formula	symmetry	system	functional	remark	result	observed
AuFe4Nb5	P4/mmm	-	MACE-MPA-0 (machine-learned potential)	-	shear modulus (Hill average) 34.24 GPa; Young's modulus (Hill average) 96.44 GPa; elastic constant C11 203.0 GPa; elastic constant C12 154.3 GPa; elastic constant C13 152.5 GPa; elastic constant C33 264.7 GPa	-
ordered AlP0.5Sb0.5	I-42d	uniaxial ε_[100] = -2.4%, ε⊥ = 0	GLLB-SC	-	calculated smallest direct gap 2.117 eV	-
BGa3P4	Amm2	-	GFN1-xTB (tight binding)	-	elastic Debye temperature 414.6 K	-
Na3Tl3Ga2N6	P-6	-	GGA-PBEsol	-	volume 15.5 Å³/atom	-
AlScSi2	P-3m1	-	MACE-MPA-0 (machine-learned potential)	-	shear modulus (Hill average) 30.12 GPa; Young's modulus (Hill average) 80.82 GPa; elastic constant C11 117.2 GPa; elastic constant C12 71.25 GPa; elastic constant C13 66.03 GPa; elastic constant C33 124.5 GPa	-
double perovskite NiO6ReSr2	-	-	r²SCAN	-	calculated band gap 0.00 eV	-
ordered In0.5Al0.5As0.25Sb0.75	Fmm2	-	GGA-PBEsol	-	hole mass (harmonic mean over directions) 0.079 m_e	-
IrMo2O8W	P2/m	-	LAK	-	density of states within about 0.4 eV of the Fermi level 0.434 states/eV per atom	-
indium monoselenide (InSe)	I4/mmm	(110) plane strained biaxially by -1%	HSE	doubtful	calculated smallest direct gap 1.591 eV	unstrained InSe (layered): smallest direct gap 1.42 eV (optical)
BaLuAgS2Te	Cmcm	-	GGA-PBEsol	doubtful	hole mass (harmonic mean over directions) 0.399 m_e	-
AlB2-type chromium diboride	P6/mmm	-	r²SCAN	-	density of states within about 0.2 eV of the Fermi level 0.400 states/eV per atom; mean Fermi velocity 3.228 10⁵ m/s; spin polarisation near the Fermi level 68.25 %; shear modulus (Hill average) 197.2 GPa; Young's modulus (Hill average) 466.5 GPa; elastic constant C11 604.7 GPa	shear modulus 175 GPa (single crystal, 300 K, rectangular parallelepiped resonance), Young's modulus 540 GPa, C11 583.7 GPa (single crystal, 300 K, rectangular parallelepiped resonance)
ordered Ti0.25Zr0.75Rh	Pmmm	-	GGA-PBEsol	-	formation energy -0.73 eV/atom	-
AlNi7	I4/mmm	-	r²SCAN	-	density of states within about 0.2 eV of the Fermi level 1.004 states/eV per atom; spin polarisation near the Fermi level -60.41 %; largest spin moment on one atom 0.680 μB	-
Al4AsGaN4	I-4m2	-	vdW-DF-cx	doubtful: it includes the strain energy of another functional's geometry	formation energy -1.05 eV/atom	-
CuSbSr	P63/mmc	-	r²SCAN	-	volume 26.1 Å³/atom	-
BaBiO6P	P312	-	HSE	-	calculated smallest direct gap 3.200 eV	-
ScSiTe3	P-31m	-	HSE06+D3	-	bulk modulus 20 GPa	-
davemaoite (calcium metasilicate)	Pm-3m	(001) plane strained biaxially by -2.25%	r²SCAN	doubtful	hole mass (harmonic mean over directions) 0.893 m_e	-
Sr2Rh2Co	Immm	-	DFT-LDA	-	calculated band gap 0.00 eV	-
N2RbV	Fd-3m	-	SG4	-	lowest optical phonon at the zone centre (negative if imaginary) -93.39 cm⁻¹; birefringence (extraordinary less ordinary index) 0.000	-
cesium lead bromide (CsPbBr3)	R-3c	-	r²SCAN	-	volume 41.0 Å³/atom	CsPbBr3 (Pnma): volume 39.66 Å³/atom (293 K, diffraction)
ordered GeS0.5Se0.25Te0.25	R3m	R3m site ordering, fraction of unlike pairs = 10%	MS1	-	density of states within about 0.4 eV of the Fermi level 0.061 states/eV per atom	-
Eu4Pd5P5	Cmcm	-	PBE+U	-	lattice constant a 4.185 Å; lattice constant b 31.55 Å; lattice constant c 8.554 Å	-
SiV	P213	-	PBEsol+DMFT	-	largest lasting moment of a d shell in the paramagnet 0.151 μB; largest instantaneous moment of a d shell 1.869 μB; mass enhancement of the quasiparticles 1.246	-